Calculated properties

Task: estimate the DFT (PBEsol) result for La2O7Si2 (C2/m).
Answer: enthalpy of formation -3.27 eV atom⁻¹

Task: estimate the r2SCAN meta-GGA result for As3Mg2Ni10P (C2).
Answer: enthalpy of formation -0.31 eV atom⁻¹

Task: estimate the DFT (PBEsol) result for Ti2SnN (R3m).
Answer: enthalpy of formation -1.21 eV atom⁻¹

Q: What does rVV10 give for a two-dimensional crystal of AsHf2SiTe2 (P-4m2) (layer number N = 1)?
A: The enthalpy of formation is -0.56 eV atom⁻¹.

Task: estimate the DFT (PBEsol) result for BrCl3CsH2Rb (C2).
Answer: enthalpy of formation -1.30 eV atom⁻¹

Q: What does WC give for Ag2Au3In2 (P-1) (remark: doubtful: it includes the strain energy of another functional's geometry)?
A: The enthalpy of formation is -0.11 eV atom⁻¹.

Task: estimate the SevenNet-0 (machine-learned potential) result for Ag3As8Ba4Cu4Li (I-42m).
Answer: enthalpy of formation -0.59 eV atom⁻¹

Task: estimate the rev-vdW-DF2 result for AgC8CuN6 (Cm).
Answer: enthalpy of formation 0.42 eV atom⁻¹

Q: What does rVV10 give for HfS6VZr (R3)?
A: The enthalpy of formation is -1.40 eV atom⁻¹.

Q: What does DFT (PBEsol) give for AuRbS2 (P4/mbm)?
A: The enthalpy of formation is -0.59 eV atom⁻¹.

Task: estimate the DFT (PBEsol) result for O5VY2 (C2/c).
Answer: enthalpy of formation -3.17 eV atom⁻¹

Q: What does PET-OMat-S+D3(BJ) (machine-learned potential) give for Cd8Mg2SSeTe8 (P1)?
A: The enthalpy of formation is -0.50 eV atom⁻¹.

Task: estimate the BEEF-vdW result for a two-dimensional crystal of HfSe6TaZr (R3) (layer number N = 1) (remark: doubtful: it includes the strain energy of another functional's geometry).
Answer: enthalpy of formation -1.05 eV atom⁻¹

Q: What does SevenNet-l3i5 (machine-learned potential) give for AlCu2GaZn (Fmm2)?
A: The enthalpy of formation is -0.13 eV atom⁻¹.

Task: estimate the r2SCAN+rVV10 result for Ba3CaO4 (Pm-3m) (remark: doubtful: it includes the strain energy of another functional's geometry).
Answer: enthalpy of formation -2.85 eV atom⁻¹

Q: What does PET-MAD-S 1.6 (machine-learned potential) give for Mg2Si (P-62m)?
A: The enthalpy of formation is -0.12 eV atom⁻¹.
Experimentally, Mg2Si (Fm-3m) has a formation enthalpy of -67 kJ/mol.

Q: What does PET-OMat-S (machine-learned potential) give for Cd2HgSe2Te (Cm)?
A: The enthalpy of formation is -0.43 eV atom⁻¹.

Task: estimate the vdW-DF-cx result for Sc2TiZn3 (P4/mmm) (remark: doubtful: it includes the strain energy of another functional's geometry).
Answer: enthalpy of formation -0.31 eV atom⁻¹

Task: estimate the DFT (PBEsol) result for CoW2 (I4/mcm).
Answer: enthalpy of formation -0.02 eV atom⁻¹

Task: estimate the MACE-MPA-0 (machine-learned potential) result for Zn5S4Te (I-4).
Answer: enthalpy of formation -0.72 eV atom⁻¹

Q: What does r2SCAN+SOC give for Ba2Pt3Zn6 (P-62m) (remark: doubtful: it includes the strain energy of another functional's geometry)?
A: The enthalpy of formation is -0.48 eV atom⁻¹.

Q: What does HSE06 hybrid DFT give for Cu3S4Zn (P-43m)?
A: The enthalpy of formation is -0.24 eV atom⁻¹.

Q: What does HSE06 hybrid DFT give for ordered ZnAs1.75P0.25 (P1) (remark: doubtful: it includes the strain energy of another functional's geometry)?
A: The enthalpy of formation is -0.24 eV atom⁻¹.

Task: estimate the DFT-LDA result for ordered WTe0.75S1.25 (Pm) (remark: doubtful: it includes the strain energy of another functional's geometry).
Answer: enthalpy of formation -0.56 eV atom⁻¹

Task: estimate the AM05 result for Sr6AlInO2 (Fm-3m) (remark: doubtful: it includes the strain energy of another functional's geometry).
Answer: enthalpy of formation -1.19 eV atom⁻¹

Q: What does r2SCAN+D3(BJ)-ATM give for NbS2Te2W (Cm)?
A: The enthalpy of formation is -0.71 eV atom⁻¹.

Task: estimate the MACE-MPA-0 (machine-learned potential) result for ordered Ta0.25Nb0.75Rh3 (Im-3m).
Answer: enthalpy of formation -0.54 eV atom⁻¹

Task: estimate the PET-OMAD-S (machine-learned potential) result for AlMo2W (P42/mmc).
Answer: enthalpy of formation -0.17 eV atom⁻¹

Q: What does HSE06 hybrid DFT give for Ca2Li3Sc3 (Amm2)?
A: The enthalpy of formation is 0.31 eV atom⁻¹.

Q: What does DFT-LDA give for Ag3AsSe4 (Pmn21) (remark: doubtful: it includes the strain energy of another functional's geometry)?
A: The enthalpy of formation is 0.02 eV atom⁻¹.

Task: estimate the SevenNet-0 (machine-learned potential) result for Ba3SrCa2O6 (P-62m).
Answer: enthalpy of formation -2.59 eV atom⁻¹

Task: estimate the MS0 result for Cs6NbPo8Ta (P-43m).
Answer: enthalpy of formation -0.55 eV atom⁻¹